{"compound": "Mg₂ZnO₃", "space_group": "No. 164", "system": "-2.4% strain applied along the [0001] axis", "method": "PBE", "remark": "doubtful", "birefringence (n_e − n_o)": -0.034}
{"compound": "NbZr2O6", "space_group": "Immm", "system": "-2.4% biaxial strain in the (001) plane", "method": "PBE", "lattice constant a [angstrom]": 3.510, "cell parameter along the b axis [angstrom]": 4.942, "lattice constant c [angstrom]": 11.05, "ρ_calc [g cm⁻³]": 6.433, "average nearest-neighbor distance ⟨d_NN⟩ [angstrom]": 2.155, "d_min(O–first shell) [angstrom]": 2.136}
{"compound": "GaAl₂B₃N₆", "space_group": "No. 38", "system": "pressurized to 3 GPa", "method": "PBE+D3(BJ)", "V/N [Å^3/atom]": 10.6}
{"compound": "wurtzite Si₀.₅Ge₀.₅", "system": "+2% [1-100] uniaxial strain, lateral dimensions fixed", "method": "Tersoff (force field)", "E_strained − E_unstrained [meV per atom]": 4.339, "σ_uniaxial (tensile > 0) [GPa]": 3.241}
{"compound": "Pb₄Ti₂Sb₂O₁₃", "space_group": "No. 44", "system": "-0.75% biaxial strain parallel to (100)", "method": "PBE", "lattice constant a [angstrom]": 7.465, "cell parameter along the b axis [angstrom]": 7.421, "lattice constant c [angstrom]": 10.51, "ρ_calc [g cm⁻³]": 7.847, "average nearest-neighbor distance ⟨d_NN⟩ [angstrom]": 2.059, "d_min(Pb–first shell) [angstrom]": 2.314}
{"compound": "ordered In₀.₂₅Al₀.₇₅Sb", "space_group": "No. 160", "method": "PBE", "lattice constant a [angstrom]": 4.473, "lattice constant c [angstrom]": 43.82, "ρ_calc [g cm⁻³]": 4.480, "average nearest-neighbor distance ⟨d_NN⟩ [angstrom]": 2.710}
{"compound": "MnP-type WP", "space_group": "No. 62", "method": "r2SCAN", "calculated energy band gap [eV]": 0.00, "experimental value": "band gap = 0 eV (a metal, no gap)"}
{"compound": "Pb2CdF6", "space_group": "I4/mmm", "method": "PBE", "ρ_calc [g cm⁻³]": 7.277, "average nearest-neighbor distance ⟨d_NN⟩ [angstrom]": 2.329, "lattice constant a [angstrom]": 4.551, "lattice constant c [angstrom]": 14.12, "mean distance between the cadmium site and the 6 closest atoms [angstrom]": 2.252}
{"compound": "tetragonal WO₃", "space_group": "No. 129", "method": "r2SCAN", "VRH shear modulus G [GPa]": 98.77, "Young's modulus (Voigt–Reuss–Hill average) [GPa]": 248.3, "Poisson's ratio from the Hill-averaged bulk and shear moduli": 0.257, "polycrystalline longitudinal sound velocity [km/s]": 6.618, "transverse elastic wave velocity in the polycrystal [km/s]": 3.784, "elastic Debye temperature θ_D [K]": 520.0, "experimental value": "WO3 (phase not stated): Debye temperature = 380 K (1 to 55 K, calorimetric, heat capacity)"}
{"compound": "NaLiNb₂O₆", "space_group": "No. 146", "system": "+3% [0001] uniaxial strain, lateral dimensions fixed", "method": "PBE", "remark": "doubtful: the result may have an error that comes from the set-up or the analysis", "electron effective mass m* [m0]": 1.54}
{"compound": "TiSn₃S₇Te", "space_group": "No. 160", "system": "-1.5% biaxial strain parallel to (0001)", "method": "PBE", "remark": "doubtful: the gap is so narrow that the bands may be crossed or inverted", "calculated energy band gap [eV]": 0.08}
{"compound": "Li₂VSbO₆", "space_group": "No. 83", "method": "PBE", "hole effective mass m_h* harmonically averaged over directions [m0]": 1.632}
{"compound": "MgTe", "space_group": "F-43m", "method": "rSCAN", "V/N [Å^3/atom]": 33.7, "experimental value": "MgTe (P63mc): volume = 32.42 Å³/atom (diffraction)"}
{"compound": "alpha-Si₃N₄", "space_group": "No. 159", "system": "-2.4% biaxial strain parallel to (0001)", "method": "r²SCAN+D3(BJ)-ATM", "remark": "without LO-TO splitting", "maximum zone-center phonon frequency (no LO-TO splitting) [cm⁻¹]": 1089, "experimental value": "unstrained Si3N4 (P31c): highest zone-centre phonon = 1034 cm⁻¹ (powder, Raman spectroscopy at room temperature)"}
{"compound": "c-BP", "method": "PBE", "V/N [Å^3/atom]": 11.8, "experimental value": "volume = 11.77 Å³/atom (diffraction)"}
{"compound": "Fe₂CoZn", "space_group": "No. 123", "system": "cell parameters taken from Fe₂CoAl", "method": "revTPSS", "calculated energy band gap [eV]": 0.00}
{"compound": "Pb₂ZrTiO₆", "space_group": "No. 38", "system": "+2% strain applied along the [100] axis", "method": "LDA", "V/N [Å^3/atom]": 13.2}
{"compound": "PbSi₅N₈", "space_group": "No. 166", "method": "GFN1-xTB (tight binding)", "calculated E_g (direct) [eV]": 1.900}
{"compound": "In₄AlPAs₄", "space_group": "No. 8", "system": "-2% biaxial strain parallel to (010)", "method": "PBEsol", "V/N [Å^3/atom]": 25.8}
{"compound": "3C-SiC", "space_group": "No. 216", "system": "-0.5% strain applied along the [001] axis", "method": "PET-OMAD-S (machine-learned potential)", "E_strained − E_unstrained [meV per atom]": 0.228, "σ_uniaxial (tensile > 0) [GPa]": -1.447}
{"compound": "Sr₂CdInBi₄", "space_group": "No. 119", "method": "LAK", "remark": "doubtful: it includes the strain energy of another functional's geometry", "enthalpy of formation [eV per atom]": -0.41}
{"compound": "SnGe₂O₆", "space_group": "No. 5", "method": "TPSS", "elastic Debye temperature θ_D [K]": 247.5}
{"compound": "Ga₄Al₂SbAs₅", "space_group": "No. 156", "method": "GFN1-xTB (tight binding)", "remark": "without LO-TO splitting", "maximum zone-center phonon frequency (no LO-TO splitting) [cm⁻¹]": 334}
{"compound": "SnBiSbTe₄", "system": "2D sheet, biaxial in-plane strain ε = +3%", "method": "HSE06@PBE", "EA [eV]": 4.58}
{"compound": "CrMoO6", "space_group": "P4/mmm", "system": "at 5 GPa", "method": "PBEsol", "net spin moment [μ_B/atom]": 0.03}
{"compound": "LaZnSbS", "space_group": "No. 129", "system": "-4.5% biaxial strain parallel to (100)", "method": "r2SCAN", "V/N [Å^3/atom]": 24.8}
{"compound": "wurtz-stannite Li₂CdSnS₄", "system": "+1.2% biaxial strain parallel to (001)", "method": "rev-vdW-DF2", "hole effective mass m_h* harmonically averaged over directions [m0]": 0.597}
{"compound": "Pb₂CuTeO₆", "space_group": "No. 87", "system": "-1% biaxial strain parallel to (001)", "method": "PBE+U", "electron effective mass m* [m0]": 1.69}
{"compound": "TaWNb", "space_group": "No. 156", "method": "PBEsol", "density of states within about 0.2 eV of the Fermi energy [states/eV per atom]": 0.987, "mean Fermi velocity ⟨v_F⟩ [10⁵ m/s]": 4.945}
{"compound": "HfNbO4", "space_group": "R-3m", "system": "+2.4% uniaxial strain along [0001]", "method": "r2SCAN", "V/N [Å^3/atom]": 10.5}
{"compound": "FeCoTe₂", "space_group": "No. 44", "system": "under biaxial strain of +2.4% in the (001) plane, other dimensions fixed", "method": "PBEsol", "net spin moment [μ_B/atom]": 0.42}
{"compound": "CoSe", "space_group": "No. 194", "method": "r2SCAN", "density of states within about 0.2 eV of the Fermi energy [states/eV per atom]": 0.806, "mean Fermi velocity ⟨v_F⟩ [10⁵ m/s]": 3.323}